Calculated properties

Ti (Fm-3m) was studied in EAM (force field), where its speed of sound (longitudinal, polycrystalline) equals 5.699 km/s, its shear sound speed (polycrystalline) equals 2.771 km/s and its Debye temperature Θ_D from the average sound velocity equals 354.2 K. In experiments on Ti (P63/mmc), the transverse speed of sound is 3.125 km/s (polycrystal, 295 K) and the Debye temperature is 430 K (approximate). In experiments on Ti (phase not stated), the longitudinal speed of sound is 6070 m/s (polycrystal, 293 K, isotropic, unbounded solid).